Calculated properties

- Ti5Ta3C4 in R3m, neutral C vacancy (VC) (next to 2 Ta and 4 Ti), supercell of 24 atoms: DFT (PBEsol) electronic density of states near the Fermi level (within about 0.4 eV) 0.688 states/eV per atom
- Ca2Pt2GaSn3 in Cm, neutral Ga on the Pt site (GaPt) (next to 3 Ca, 2 Ga and 4 Sn), 32-atom cell, μi = μi(pure element): AM05 (remark: doubtful: it includes the strain energy of another functional's geometry) defect formation enthalpy ΔHf 1.57 eV
- Sc2GaAlN4 in C2/m: DFT (PBEsol) ΔHf -1.35 eV per atom
- GeSb2Te4 in R3m, Se at the Ge position (SeGe), 1 in every 4 substituted: rVV10 (remark: doubtful) substitution energy E_sub 0.81 eV
- K2MnSe2 in Ibam: DFT-LDA (remark: not the ground state) largest local spin magnetic moment μ_spin 4.319 μ_B
- MgZnO2 in P-6m2: DFT (PBEsol) volume 11.2 A^3/atom
- TiSnS3Se, neutral S vacancy (site 4 of 6) in a sheet, 36-atom cell, from the pure elements: DFT (PBEsol) defect formation enthalpy ΔHf 1.49 eV
- GdNiAl in P-62m, (10-10) surface, 17.7 Å film: HISS (remark: doubtful: it includes the strain energy of another functional's geometry) surface formation energy 1.48 J/m2
- YB6 in Pm-3m, Bi at the Y position (BiY), 1 in every 8 substituted: DFT-LDA electronic density of states near the Fermi level (within about 0.4 eV) 0.189 states/eV per atom
- MoCo3Si2Ge2 in P1: rMS-RPBEl electronic density of states near the Fermi level (within about 0.4 eV) 0.741 states/eV per atom
- BaMgS2O8 in R-3, neutral S vacancy (VS), 48-atom cell, μi = μi(pure element): r2SCAN+D3(BJ) defect formation enthalpy ΔHf 14.07 eV
- Rb2SrZn2Se4 in C2/m: DFT (PBEsol) electron effective mass 0.21 mₑ
- KAg3ZrSe2S2 in Cmm2: MS-PBEl ΔHf -0.78 eV per atom
- cubic Laves phase NbCr2, Hf at the Nb position (HfNb), 1 in every 8 substituted: MS2 electronic density of states near the Fermi level (within about 0.4 eV) 0.958 states/eV per atom
- W2MoSi5C8 in R3m, Ge substituting for C (site 1 of 8), 12.5% Ge: r2SCAN meta-GGA electronic density of states near the Fermi level (within about 0.4 eV) 0.376 states/eV per atom
- Sr2PdNiAs4 in Amm2, (110)-oriented surface, thickness t = 7.8 Å: HSE06 hybrid DFT calculated energy gap 0.00 eV
- CuS2 in R-3m: HSE06 hybrid DFT electronic density of states near the Fermi level (within about 0.2 eV) 0.355 states/eV per atom, mean Fermi speed 7.240 10⁵ m/s
- CrGa2Sb2 in Ibam: optB86b-vdW electronic density of states near the Fermi level (within about 0.2 eV) 0.198 states/eV per atom, near-EF spin polarization -3.90 %, largest local spin magnetic moment μ_spin 1.952 μ_B; vs experiment: CrGa2Sb2 (orthorhombic Iba2): ordered moment 1.5 μB (ceramic, for Cr, SQUID magnetometry)
- MgCd7Si4 in P-43m: SCAN optical reflectivity at a wavelength of 589 nm 56.71 %, extinction coefficient k at 193 nm 1.989
- Pd5Ag2 in C2/c, (100)-oriented surface, thickness t = 12.3 Å: DFT (PBEsol) calculated energy gap 0.00 eV
- Al8C2S3O5 in P1: AM05 (remark: doubtful: it includes the strain energy of another functional's geometry) ΔHf -1.57 eV per atom
- Cr5Ir in P4/mmm, (110)-oriented surface, thickness t = 4.0 Å: r2SCAN meta-GGA (remark: doubtful) magnetization M 0.44 μ_B/atom
- La2GaTe in Cmcm, (001)-oriented surface, thickness t = 13.1 Å: DFT (PBEsol) electronic density of states near the Fermi level (within about 0.2 eV) 0.914 states/eV per atom
- thortveitite (Sc2Si2O7): SevenNet-l3i5 (machine-learned potential) bulk modulus K 160 GPa
- KLiMgO2 in C2/m, (100) surface, 9.3 Å film: MACE-MPA-0+D3(BJ) (machine-learned potential) surface formation energy 1.01 J/m2
- HfFePtAl in F-43m, neutral Hf vacancy (VHf), 32-atom cell, μi = μi(pure element): r2SCAN meta-GGA defect formation enthalpy ΔHf 1.98 eV
- U3O8 in Cmcm: r2SCAN meta-GGA largest local spin magnetic moment μ_spin 0.877 μ_B
- La6In2Au10Ag3Ga9 in P2, long dopant–dopant distance: HSE06 hybrid DFT electronic density of states near the Fermi level (within about 0.4 eV) 0.418 states/eV per atom
- Nb2Pd in P4/nmm, Li substituting for Pd, 1 in 8: HSE06 hybrid DFT electronic density of states near the Fermi level (within about 0.4 eV) 0.650 states/eV per atom
- SnGe5Te6 in Pm, C at the Ge position (CGe) (site 3 of 3), 1 in every 10 substituted: SOGGA11 (remark: doubtful: it includes the strain energy of another functional's geometry) substitution energy E_sub 4.36 eV
- Mg2SeI2, Te substituting for Se in a sheet, 1 in 7: r2SCAN+rVV10 calculated largest gap near EF 3.131 eV, calculated E_gap (HOMO-LUMO) 3.131 eV
- IrCo2Pt in P4/nmm, Ga at the Pt position (GaPt), 1 in every 8 substituted: DFT (PBEsol) electronic density of states near the Fermi level (within about 0.4 eV) 1.381 states/eV per atom, near-EF spin polarization -14.33 %, total spin magnetic moment of the cell 25.62 μ_B, largest local spin magnetic moment μ_spin 1.780 μ_B